InScO3 [R3c], +1% biaxial strain in the (0001) plane
functional: DFT (PBEsol)
strain energy per atom: 2.341 meV/atom
⟨σ_∥⟩ (tension positive): 3.208 GPa

AlInPAs [P3m1], +4.5% uniaxial strain along [11-20]
functional: HSE06@PBE
theoretical E_g: 1.08 eV

Nb2O5 [Pmmn]
functional: DFT (PBE)
CBM effective mass: 0.63 m0
experiment: Nb2O5 (phase not stated): electron mass = 3 m_e (density-of-states)

SnGeS2Te2 [Pm]
functional: rVV10
remark: doubtful: it includes the strain energy of another functional's geometry
formation energy: -0.13 eV per atom

ordered GaP0.6As0.4 [R3m]
functional: PBEsol+D3(BJ)
CBM effective mass: 0.19 m0

SnSiO4 [I41md]
functional: MACE-MPA-0 (machine-learned potential)
lowest zone-center optical phonon frequency (negative if imaginary): -69.06 cm⁻¹

W2Ta3C5 [R-3m], at 6 GPa
functional: WC
remark: doubtful
electronic DOS in a window of about ±0.2 eV centered on the Fermi energy: 0.326 states/eV per atom

ordered Ba0.5Ca0.5Si2 [C2221], +1.5% biaxial strain in the (010) plane
functional: vdW-DF2
electronic DOS in a window of about ±0.4 eV centered on the Fermi energy: 0.206 states/eV per atom

ordered GaAs0.875P0.125 [P3m1], -2.4% biaxial strain in the (0001) plane, other dimensions held
functional: DFT (PBEsol)
strain energy per atom: 15.45 meV/atom
⟨σ_∥⟩ (tension positive): -4.879 GPa

wurtzite zinc oxide, -1.6% uniaxial strain along [1-100]
functional: PBE+U
theoretical direct gap E_g,dir: 1.417 eV
experiment: unstrained ZnO (wurtzite, P63mc): band gap = 3.37 eV

D022 tantalum trialuminide
functional: MACE-MPA-0 (machine-learned potential)
lowest zone-center optical phonon frequency (negative if imaginary): 176.0 cm⁻¹

Sn4Ni3 [C2/m], +1% biaxial strain in the (001) plane, other dimensions held
functional: AM05
electronic DOS in a window of about ±0.2 eV centered on the Fermi energy: 0.425 states/eV per atom

SrPd2PAs [P4mm]
functional: DFT (r2SCAN)
remark: doubtful: it includes the strain energy of another functional's geometry
formation energy: -0.84 eV per atom

Zn5Mg3S4Se4 [Pm], +1.5% uniaxial strain along [010]
functional: DFT (PBEsol)
directionally averaged hole effective mass (harmonic mean): 0.417 m0
strain energy per atom: 0.956 meV/atom
longitudinal stress in uniaxial tension (+) or compression (−): 0.985 GPa

rock-salt SnSb [Fm-3m], +2.4% biaxial strain in the (001) plane, other dimensions held
functional: SevenNet-l3i5 (machine-learned potential)
strain energy per atom: 11.95 meV/atom
⟨σ_∥⟩ (tension positive): 2.514 GPa

wurtzite CdO [P63mc]
functional: DFT (PBEsol)
arithmetic mean of the Voigt and Reuss shear moduli: 16.22 GPa
E_VRH: 46.24 GPa
elastic modulus C11: 137.1 GPa
elastic modulus C12: 105.3 GPa
elastic modulus C13: 90.76 GPa
elastic modulus C33: 103.7 GPa

2H-CuGaO2 [P63/mmc]
functional: WC
atomic volume: 10.9 A^3/atom
experiment: CuGaO2 (R-3m): volume = 11.32 Å³/atom (diffraction)

ordered Zr0.75Hf0.25O2 [Amm2]
functional: DFT (PBE)
remark: doubtful
directionally averaged hole effective mass (harmonic mean): 1.592 m0

BiFe2AlO6 [R3], +3.6% shear strain between [1-100] and [0001]
functional: hybrid DFT (HSE06)
magnetic moment: 0.00 μB per atom

PtFe7 [Im-3m]
functional: DFT (LDA)
formation energy: 0.05 eV per atom

diindium pentatelluride [I4/m]
functional: rev-vdW-DF2
K_0: 20 GPa

ordered Sc0.5Ga0.5N [P3m1], on the lattice of InGaN2
functional: PET-OMat-S (machine-learned potential)
lowest zone-center optical phonon frequency (negative if imaginary): 133.1 cm⁻¹

VTaN2 [P-6m2], -2% biaxial strain in the (0001) plane
functional: PET-OMAD-S (machine-learned potential)
lowest zone-center optical phonon frequency (negative if imaginary): 222.7 cm⁻¹

BiSbO4 [P21/c], -4.5% biaxial strain in the (001) plane, other dimensions held
functional: SevenNet-l3i5+D3(BJ) (machine-learned potential)
strain energy per atom: 38.01 meV/atom
⟨σ_∥⟩ (tension positive): -9.337 GPa